{"compound": "Ba3V2O8", "space_group": "R-3m", "method": "r²SCAN", "theoretical smallest valence-to-conduction band separation at the same k-point [eV]": 4.35, "experimental value": "optical gap = 3.57 eV (powder, diffuse reflectance edge)"}
{"compound": "YUPb₆", "space_group": "P4/mmm", "method": "r²SCAN", "largest site-resolved magnetic moment [Bohr magnetons]": 2.80, "saturation magnetic polarisation Js [T]": 0.00, "magnitude of the spin polarisation of the Fermi-level density of states [%]": 0.0, "E(lowest non-FM order) − E(FM) [meV per magnetic atom]": -28}